Al6 Co1 Pt3 (P3m1), +1.6% biaxial strain in the (0001) plane | GGA-PBEsol | cell volume per atom: 15.6 Å³/atom
AuCuGa4 (Pmn21) | PET-OMat-S (machine-learned potential) | cell volume per atom: 17.3 Å³/atom
C14 TaMn₂ | RPBE | cell volume per atom: 13.4 Å³/atom [measured: volume = 13.26 Å³/atom (diffraction)]
Cu1 Li2 Mn1 Nd1 (P4/nmm) | GGA-PBE | cell volume per atom: 19.0 Å³/atom
Al2 Bi1 O6 Sc1 (I4̄2m) | RPBE | cell volume per atom: 10.6 Å³/atom
calcite CaCO3 (R-3c) | GGA-PBEsol | cell volume per atom: 12.2 Å³/atom [measured: volume = 12.14 Å³/atom (diffraction)]
raspite (lead tungsten oxide), -0.5% uniaxial strain along [100] | GGA-PBE | cell volume per atom: 15.8 Å³/atom [measured: unstrained PbWO4 (P21/c): volume = 14.89 Å³/atom (diffraction)]
Ag1 Cl2 Cu1 (P3m1), +3.6% biaxial strain in the (0001) plane | LDA | cell volume per atom: 20.8 Å³/atom
Ta2NbVSi2 (P3m1) | GGA-PBE | cell volume per atom: 16.9 Å³/atom
wurtzite HgTe (P63mc), -1.2% biaxial strain in the (11-20) plane | Stillinger-Weber (force field) | cell volume per atom: 33.3 Å³/atom [measured: unstrained HgTe (F-43m): volume = 34.01 Å³/atom (diffraction)]
tistarite (dititanium trioxide) | PET-OMat-S (machine-learned potential) | cell volume per atom: 10.6 Å³/atom [measured: volume = 10.53 Å³/atom (diffraction)]
antifluorite dirubidium sulfide | GGA-PBEsol | cell volume per atom: 37.7 Å³/atom [measured: volume = 37.31 Å³/atom (diffraction)]
Ag1 Br2 Cu1 (R3m), -3% uniaxial strain along [0001] | GGA-PBEsol | cell volume per atom: 25.1 Å³/atom
γ-MoC (P-6m2), at 6 GPa | LDA | cell volume per atom: 9.9 Å³/atom
Ge3 N8 Si3 (Imm2), -1% biaxial strain in the (001) plane | PET-OMAD-S (machine-learned potential) | cell volume per atom: 9.0 Å³/atom
LaSb5O12 (R-3m), +1.2% biaxial strain in the (0001) plane | GGA-PBEsol | cell volume per atom: 14.4 Å³/atom [measured: unstrained LaSb5O12 (R-3m): volume = 13.96 Å³/atom (293 K, diffraction)]
As2 Bi1 Br2 V1 (Pmm2) | optB88-vdW | cell volume per atom: 28.8 Å³/atom
cubic PbVO₃, at 12 GPa | GGA-PBE | cell volume per atom: 11.2 Å³/atom [measured: PbVO3 (P4mm) at ambient pressure: volume = 13.45 Å³/atom (90 K, diffraction)]
W3MoS8 (P-6m2) | PBE+D3(BJ) | cell volume per atom: 17.4 Å³/atom
Al1 Co3 (P3̄m1) | MACE-MPA-0 (machine-learned potential) | cell volume per atom: 11.7 Å³/atom
columbium | GGA-PBE | cell volume per atom: 18.2 Å³/atom [measured: volume = 17.98 Å³/atom (diffraction)]
zirconium trisulphide (P2₁/m) | r2SCAN+D3(BJ) | cell volume per atom: 20.8 Å³/atom
ZrTi3O8 (P-4m2) | rigid-ion Morse (force field) | cell volume per atom: 12.2 Å³/atom
Au1 Rb5 Se3 (P6̄2m) | GGA-PBE | cell volume per atom: 42.8 Å³/atom
Cd1 Hg1 S4 Zn2 (P3m1), +2% biaxial strain in the (0001) plane | r²SCAN | cell volume per atom: 23.1 Å³/atom
Ag2 Ga1 Sr1 (R3̄m) | GGA-PBE | cell volume per atom: 25.1 Å³/atom
Fe1 Ga4 Mn1 O8 (F4̄3m), -2.4% uniaxial strain along [110] | PET-OMat-S (machine-learned potential) (remark: not the ground state) | cell volume per atom: 11.1 Å³/atom
epsilon-FeSi-type nickel monosilicide, +1.6% biaxial strain in the (001) plane | LDA | cell volume per atom: 10.9 Å³/atom [measured: unstrained NiSi (Pnma): volume = 12.15 Å³/atom (diffraction)]
Ba2 Fe4 O8 Y1 (Cmmm) | PBE+U | cell volume per atom: 14.5 Å³/atom
Al1 In1 N4 Y2 (P3m1) | GGA-PBEsol | cell volume per atom: 15.4 Å³/atom
C1 Ge4 (I4̄m2) | PET-MAD-S 1.6 (machine-learned potential) | cell volume per atom: 17.9 Å³/atom
scandium orthotantalate (Pnc2), -1.6% uniaxial strain along [001] | r²SCAN | cell volume per atom: 11.6 Å³/atom